Calculated properties

compound & symmetry & case & lab value & method & remark & result \\
\hline
titanium bismuth oxide Ti$_2$Bi$_5$O$_{12}$ & #12 & - & - & PBEsol & - & lowest ω$_{opt}$(Γ) (< 0 if imaginary) 30.10 cm-1 \\
SrSiN$_2$ & #122 & - & - & GLLB-SC & - & reciprocal of the direction-averaged inverse hole effective mass 1.448 m0 \\
B3 beryllium selenide & - & under biaxial strain of -0.5% in the (001) plane & unstrained BeSe (F-43m): band gap = 4.0 eV & DSH+SOC & - & calculated electronic band gap 3.76 eV \\
strontium copper selenide SrCu$_2$Se$_2$ & #139 & - & - & PBEsol & doubtful & direction-averaged optical dielectric constant 11.62; directionally averaged long-wavelength refractive index 3.409 \\
potassium gallium fluoride K$_2$GaF$_5$ & #123 & - & - & PBEsol+D3(BJ) & - & V/N 16.4 A^3/atom \\
BaIr$_2$Ni intermetallic & #160 & - & - & LDA & - & DOS within ~0.2 eV of E$_F$ 1.022 states/eV per atom; ⟨v$_F$⟩ 1.114 10⁵ m/s \\
L10 CuAu & - & +1% uniaxial strain parallel to [110] & unstrained CuAu (tetra-auricupride, P4/mmm): density = 15.03 g/cm³; unstrained CuAu (P4/mmm): a = 2.8, c = 3.67 Å (diffraction) & r2SCAN & - & a-axis lattice constant 2.851 Å; lattice constant c 3.577 Å; theoretical density 14.88 g/cc; average nearest-neighbor distance 2.688 Å; shortest center-to-vertex distance in the Au coordination polyhedron 2.688 Å; maximum distance from Au to its first-shell neighbors 2.851 Å \\
Nb$_2$TaCN$_2$ & #38 & - & - & PET-OMat-S (machine-learned potential) & - & lowest ω$_{opt}$(Γ) (< 0 if imaginary) 177.8 cm-1 \\
TaNiPtZn & F222 & - & - & PBEsol & - & V/N 14.1 A^3/atom \\
chalcopyrite zinc tin phosphide & #122 & +3% uniaxial strain parallel to [110] & - & r2SCAN & without LO-TO splitting & ω$_{max}$(Γ) 350 cm-1 \\
tin zinc oxide Sn$_3$ZnO$_4$ & #38 & under biaxial strain of -3% in the (001) plane & - & HSE06+D3 & - & calculated minimum direct band gap 2.662 eV; elastic strain energy 19.51 meV/atom; ⟨σ$_∥$⟩ (tension positive) -6.054 GPa \\
hcp Ni & P63/mmc & +1.5% shear strain between [1-100] and [11-20] & unstrained Ni (Fm-3m): ordered moment = 0.62 μB (for Ni, neutron scattering) & HSE06 & doubtful: the cell isn't fully relaxed & DOS within ~0.2 eV of E$_F$ 0.360 states/eV per atom; spin polarisation near the Fermi level -40.70 %; highest spin magnetic moment among all atomic sites 0.989 μ_B; elastic strain energy 49.11 meV/atom; shear stress τ 11.91 GPa \\